Simulation summary

In the lab, unstrained PtO2 (α, P-3m1) shows a highest zone-centre phonon of 560 cm⁻¹ (Eg, highest of Raman-active modes only, Raman scattering). When CdI2-type PtO2 (+3.6% equibiaxial strain in (0001)) is calculated with PBE+D3(BJ) (remark: without LO-TO splitting), the top zone-centre optical mode is 519 cm-1.

When Cr2Ti2ZrN5 (R3m, no. 160) is calculated with PET-OMat-S (machine-learned potential) (remark: without LO-TO splitting), the top zone-centre optical mode is 578 cm-1.

We ran rev-vdW-DF2 on 1T-TaSe2 (P-3m1) (-2% biaxial strain in the (0001) plane) (remark: without LO-TO splitting) and found that its top zone-centre optical mode is 270 cm-1.

We ran PBEsol on B2NAs (R3m, no. 160) (in the unit cell of B2NP) (remark: without LO-TO splitting) and found that its top zone-centre optical mode is 1091 cm-1.

When wurtzite CdSe is calculated with PBE (remark: without LO-TO splitting), the top zone-centre optical mode is 173 cm-1.

We ran LDA on Cd2PI (R3m) (-1% biaxial strain in the (0001) plane) (remark: without LO-TO splitting) and found that its top zone-centre optical mode is 308 cm-1.

When Cu10YK (P6/mmm, no. 191) is calculated with PET-OMAD-S (machine-learned potential) (remark: without LO-TO splitting), the top zone-centre optical mode is 281 cm-1.

We ran PBEsol on Tl (P6_3/mmc, no. 194) (-1% equibiaxial strain in (0001)) (remark: doubtful: the k-mesh, or the interpolation on it, may be too coarse; without LO-TO splitting) and found that its top zone-centre optical mode is 88 cm-1.

In experiments on unstrained Cs2NaInCl6 (Fm-3m), the highest zone-centre phonon is 292 cm⁻¹ (powder, Raman spectroscopy). When Cs2NaInCl6 (Fm-3m) (+1.6% biaxial strain in the (001) plane) is calculated with PBEsol (remark: without LO-TO splitting), the top zone-centre optical mode is 279 cm-1.

We ran PET-OMAD-S (machine-learned potential) on Pb2MgS2Se (P3m1) (remark: without LO-TO splitting) and found that its top zone-centre optical mode is 268 cm-1.

Experimentally, Ga2S3 (Cc) at ambient pressure has a highest zone-centre phonon of 411 cm⁻¹ (powder, infrared spectroscopy). We ran LDA on Ga2S3 (Imm2, no. 44) (at a pressure of 4 GPa) (remark: without LO-TO splitting) and found that its top zone-centre optical mode is 411 cm-1.

When ordered Sn0.25Si0.25Ge0.5 (I-42d, no. 122) (ε = +2% along [001], all other strain components zero) is calculated with PET-MAD-S 1.6 (machine-learned potential) (remark: without LO-TO splitting), the top zone-centre optical mode is 372 cm-1.

When layered alpha-AlLiO2 (-0.5% strain applied along the [0001] axis) is calculated with PET-OMat-S (machine-learned potential) (remark: without LO-TO splitting), the top zone-centre optical mode is 698 cm-1.

When ordered In0.2Al0.8N (R-3m, no. 166) (-0.75% equibiaxial strain in (0001)) is calculated with PBEsol (remark: without LO-TO splitting), the top zone-centre optical mode is 798 cm-1.

We ran PBE on HfSi2Ge3 (Cm) (remark: without LO-TO splitting) and found that its top zone-centre optical mode is 387 cm-1.

We ran PBEsol on B3PAs2 (Imm2) (+2.4% biaxial strain in the (100) plane, other dimensions held) (remark: without LO-TO splitting) and found that its top zone-centre optical mode is 722 cm-1.

In experiments on Ge0.25Si0.75 (diamond-type random alloy, Fd-3m), the highest zone-centre phonon is 502 cm⁻¹ (film, 300 K, Raman scattering). We ran Tersoff (force field) on ordered Ge0.25Si0.75 (P-4m2, no. 115) (-3% equibiaxial strain in (001)) (remark: without LO-TO splitting) and found that its top zone-centre optical mode is 540 cm-1.

We ran r2SCAN on hexagonal close-packed Al (ε_biax = +1% in the (0001) plane, all other strains zero) (remark: without LO-TO splitting) and found that its top zone-centre optical mode is 326 cm-1.

When AlGa5P5Sb (P3m1, no. 156) is calculated with GFN1-xTB (tight binding) (remark: without LO-TO splitting), the top zone-centre optical mode is 381 cm-1.

When ordered Si0.375Ge0.625 (P-43m, no. 215) (+1% equibiaxial strain in (001)) is calculated with CHGNet 0.3.0 (machine-learned potential) (remark: without LO-TO splitting), the top zone-centre optical mode is 234 cm-1.

We ran PET-OMAD-S (machine-learned potential) on Sn2ZnMgO6 (R3, no. 146) (remark: without LO-TO splitting) and found that its top zone-centre optical mode is 605 cm-1.

We ran PET-OMat-S (machine-learned potential) on ReNb (Cmmm, no. 65) (remark: without LO-TO splitting) and found that its top zone-centre optical mode is 229 cm-1.

When Nb5TaCN5 (P3m1, no. 156) is calculated with PET-OMAD-S (machine-learned potential) (remark: without LO-TO splitting), the top zone-centre optical mode is 672 cm-1.

In the lab, unstrained TiSrO3 (cubic perovskite, Pm-3m) shows a highest zone-centre phonon of 546.1 cm⁻¹ (single crystal, 300 K, FTIR reflectivity). When cubic TiSrO3 (Pm-3m, no. 221) (+2.25% shear, axes [110] and [001]) is calculated with CHGNet 0.3.0 (machine-learned potential) (remark: without LO-TO splitting), the top zone-centre optical mode is 484 cm-1.